Computed values

Within r2SCAN+SOC, In5AgLa (P4/mmm, No. 123) is found to have an E_f of -0.4 eV atom⁻¹.
Within r2SCAN+D3(BJ), 2H-niobium diselenide is found to have a Poisson's ratio ν_H in the Hill approximation of 0.289.
In2CoS4 (I-4, No. 82) was studied in GGA-PBEsol, where its mass per unit volume equals 4.334 g cm⁻³, its mean nearest-neighbour distance equals 2.307 Å, its lattice constant a equals 5.381 Å, its c equals 11.03 Å and its Co-site bond length averaged over the 4 nearest neighbours equals 2.237 Å. Experimentally, In2CoS4 (spinel, Fd-3m) has a density of 4.62 g/cm³ (298 K).
BaSrHfS4 (Cmcm) was studied in rev-vdW-DF2 (remark: doubtful), where its conduction-band effective mass equals 0.25 m_0.
Within HSE06 hybrid DFT, PtGeTe (Pca21, No. 29) is found to have a calculated E_g of 0.3 eV.
Na2SeCl2Br4 (I4/m, No. 87) was studied in MACE-MPA-0+D3(BJ) (machine-learned potential) (remark: without LO-TO splitting), where its highest-frequency Γ mode without LO–TO splitting equals 261 1/cm.
Within r2SCAN+SOC, Ga2AlZn3Hf (P1, No. 1) (remark: doubtful: it includes the strain energy of another functional's geometry) is found to have a total energy minus that of the C2/m configuration in which 67% of pairs are unlike of 2.371 meV per atom.
Cu4Ti3 (I4/mmm, No. 139) was studied in DFT-LDA, where its near-Fermi-level density of states (DOS, window half-width ≈ 0.2 eV) equals 0.626 states/eV per atom and its maximum local spin moment equals 0.000 μ_B. Experiment gives Cu4Ti3 (I4/mmm) an ordered moment of 0.17 μB (single crystal, for Ti, 5 K, single-crystal neutron diffraction).
Within r2SCAN+rVV10, CuLi7 (Fmmm, No. 69) (lattice parameters set to Au7Cu values) is found to have a calculated E_g of 0.0 eV.
Within WC, LaRbS2 (R-3m, No. 166) is found to have a conduction-band effective mass of 0.68 m_0.
Within GGA-PBEsol, IrCuCsCl6 (P312, No. 149) is found to have a frequency of the lowest Γ-point optical mode (negative values denote imaginary frequencies) of -78.80 1/cm.
Within GGA-PBEsol, ordered CsBa0.5Sr0.5TeF (P4mm, No. 99) (P = 1.5 GPa) is found to have an atomic volume of 30 A^3/atom.